r²SCAN gives Ti2SiN (space group R-3m) an enthalpy of formation of -1.19 eV atom⁻¹.
r²SCAN predicts that spinel ZnSc2S4 has a density ρ of 3.26 g/cm3, a formation energy with respect to competing phases of 3 meV per atom and an energy of cohesion of 4.90 eV atom⁻¹.
Boltzmann equation in the hybrid HSE06 gives TaBO4 (space group I41/amd) (temperature: 300) a mean phonon thermal conductivity at 300 K from Boltzmann transport with the HSE06 hybrid functional of 48.48 W m⁻¹ K⁻¹, a κL along the lowest-κ direction at 300 K (HSE06, BTE) of 44.77 W m⁻¹ K⁻¹, a κL anisotropy (max/min) at 300 K from the HSE06 phonon BTE of 1.25, an average phonon linewidth-to-frequency ratio at 300 K from the Boltzmann transport equation with HSE06 of 0.62 % and a relative coherence contribution to the lattice thermal conductivity at 300 K (BTE, HSE06) of 0.94 %.
r2SCAN+rVV10 gives NaCa2Y2AsS4 (space group C2/m) a bulk modulus K of 63 GPa.
HSE06 with spin-orbit coupling predicts that PbC2N2H7I2Br (space group P1) has a linear spin-splitting coefficient at the valence band maximum (HSE06) of 0.41 eV Å, a linear-in-k spin-splitting parameter of the conduction band edge from HSE06 of 1.68 eV Å, an overall single-axis fraction of the CBM spin texture (HSE06) of 55 %, a difference between the minimum direct gap and the fundamental gap (HSE06+SOC) of 0.00 eV, an overall single-axis fraction of the VBM spin texture (HSE06) of 55 % and a ΔE_valley (VBM, HSE06) of 0.000 meV.
r²SCAN predicts that Ti4N4IBr3 (space group P4mm) has a density ρ of 3.80 g/cm3, a formation energy with respect to competing phases of 36 meV per atom and an energy of cohesion of 5.11 eV atom⁻¹.
r2SCAN+rVV10 gives MgAgAu14 (space group P4/mmm) a bulk modulus K of 156 GPa.
r2SCAN+rVV10 gives CoRhIrS4 (space group Imma) a density ρ of 6.79 g/cm3, a formation energy with respect to competing phases of 4 meV per atom and an energy of cohesion of 4.95 eV atom⁻¹.
PBEsol gives Y4ZrRh2N (space group C2/c) a bulk modulus K of 98 GPa.
r²SCAN gives Ru2TiGe (space group P4/mmm) (remark: without scattering by electrons; metallic, and in good metals electrons carry most of the heat; the lattice part leaves out scattering by electrons, so may be too high) a κ_lat along the a axis at 300 K from the phonon Boltzmann equation in r2SCAN of 18.18 W m⁻¹ K⁻¹, a κ_lat,b (300 K, BTE, r2SCAN) of 18.18 W m⁻¹ K⁻¹, a c-axis lattice thermal conductivity at 300 K from the Boltzmann transport equation with r2SCAN of 12.75 W m⁻¹ K⁻¹, a mean κ_lat at 300 K with no phonon–isotope scattering (r2SCAN phonon BTE) of 18.96 W m⁻¹ K⁻¹ and a highest principal lattice thermal conductivity (LTC) at 300 K from an r2SCAN phonon BTE calculation of 18.18 W m⁻¹ K⁻¹. In the lab, Ru2TiGe (Fm-3m) shows a thermal conductivity of 11.2 W/(m K) (polycrystal, 300 K, less the electrons' part, PPMS thermal transport).
HSE06 gives Ta2Mo2O11 (space group C2/m) a computed band-gap energy of 2.58 eV.
Boltzmann equation in r2SCAN predicts that GaSi2P (space group R3m) (temperature: 300, grain: 20) has an average κL at 300 K (BTE, r2SCAN) of 62.24 W m⁻¹ K⁻¹, a minimum principal component of κph(300 K) from the BTE at the r²SCAN level of 55.03 W m⁻¹ K⁻¹, a lattice thermal conductivity anisotropy ratio κ_max/κ_min at 300 K (BTE, r2SCAN) of 1.20, a r2SCAN BTE mode-averaged phonon linewidth normalized by frequency at 300 K of 0.47 %, a Wigner coherence term as a fraction of the total lattice thermal conductivity at 300 K (r2SCAN, Boltzmann transport) of 0.20 % and a direction-averaged κL (r2SCAN, 300 K, 20 nm grains) of 8.7 W m⁻¹ K⁻¹.